Calculated properties

trigonal CdSiNSb (P3m1) / LDA / calculated energy band gap: 0.0 eV
HfZrN₂Cl₂, Se at the Cl position (next to 3 Hf and 3 N) in a sheet, 1 in 8 / PBEsol / unit cell dimension a: 3.571 Å / thickness d from the bottommost to the topmost atom: 6.317 Å / ⟨d⟩ from the doped site to its 6 NNs: 2.969 Å / relative variation of the area per atom: 0.058 %
WMoO6 (P4mm) / LAK / calculated maximum gap around the Fermi energy: 0.595 eV / calculated energy gap between occupied and unoccupied states: 0.595 eV
orthorhombic SnSi₂CGe₂ (Imm2), (100) facet, 7.7 Å film / WC / calculated energy band gap: 0.0 eV
hexagonal TaNbC₂ (P-6m2), B at the C position (next to 6 Ta), 1 in 16 / PBE / substitutional energy: 0.4 eV
Ge2BiSbTe5 (Cm), (010) surface, 12.3 Å film / PBE / surface formation energy: 0.1 J m⁻²
TiNbSi4 (F222), (110) surface, 6.2 Å film / PBEsol / vacuum work function: 4.2 eV
trigonal Mg₃P₂ (P-3m1) / MACE-MPA-0 (machine-learned potential) / formation enthalpy: -0.6 eV atom⁻¹; vs measured: Mg3P2 (Ia-3): formation enthalpy -464.42 kJ/mol (298 K)
orthorhombic ZrSiO₄ (Pmc2₁) / PBEsol / mean atomic volume: 17 Å^3/atom; vs measured: ZrSiO4 (I41/amd): volume 10.93 Å³/atom (diffraction)
orthorhombic TiCoSi (Pnma), (100) facet, 12.2 Å film / PBEsol / DOS within ~0.2 eV of EF: 0.968 states/eV per atom
tetragonal InAlSb₂ (P-4m2), neutral In monovacancy, 32-atom cell / r2SCAN / mean radial shift ⟨Δr⟩ of the defect's first neighbours (negative if inward): -0.315 Å / largest displacement magnitude among host-lattice atoms: 0.386 Å
rhombohedral CoAuIn₂Al₂ (R-3m) / PET-OMat-S (machine-learned potential) / mean atomic volume: 20 Å^3/atom
trigonal Sn₂PtS₄Se₂ (P3m1), Sb at the Se position (next to 3 Pt), 12.5% Sb / PBE+D3(BJ) (remark: doubtful: the moment doesn't fit the electron count, so bands are partly filled on this k-mesh) / calculated energy gap between occupied and unoccupied states: 0.000 eV
cubic Pd (Fm-3m), (111) facet, 6.7 Å film / PBE (remark: doubtful: it includes the strain energy of another functional's geometry) / surface formation energy: 1.3 J m⁻²; vs measured: Pd (fcc, Fm-3m): mean surface energy 2.1 J/m²
tetragonal IrO₂ (P4₂/mnm), (100) facet, 6.8 Å film / PBE / surface formation energy: 1.9 J m⁻²
BaPbS2O8 (Pmc21), neutral S vacancy (site 2 of 2), 24-atom cell / PBE0@PBE (remark: doubtful) / calculated maximum gap around the Fermi energy: 2.282 eV
rock-salt ZrN (Fm-3m), (001) facet, 20.5 Å film / optB86b-vdW (remark: doubtful: it includes the strain energy of another functional's geometry) / surface formation energy: 1.8 J m⁻²
TiO2, (110) film, about 12 Å thick, with Se for the outermost O / HSEsol / largest on-site spin moment: 0.494 Bohr magnetons
face-centered cubic Pt, (001) facet, 5.9 Å film / r2SCAN / DOS within ~0.2 eV of EF: 1.654 states/eV per atom
monoclinic Sb₂SSeTe (P2₁/m), 2D sheet, 1 layer / PBE+D3(BJ) / calculated lowest direct bandgap: 0.899 eV
tetragonal HfGeO₄ (I4₁/a), neutral interstitial O, 24-atom cell, from the pure elements / WC (remark: doubtful: it includes the strain energy of another functional's geometry) / E_form: 2.2 eV
GaCl2 (Pnna), (001) surface, 9.5 Å film / PBEsol / surface formation energy: 0.0 J m⁻²
hexagonal NaBaP (P-62m), (10-10) facet, 6.8 Å film / PBEsol / avg. NN distance rNN: 2.968 Å / separation of the film's two opposite outermost atomic planes: 5.634 Å / shortest interatomic contact: 2.890 Å
orthorhombic YNiC₂ (Amm2) / r2SCAN / formation enthalpy: -0.5 eV atom⁻¹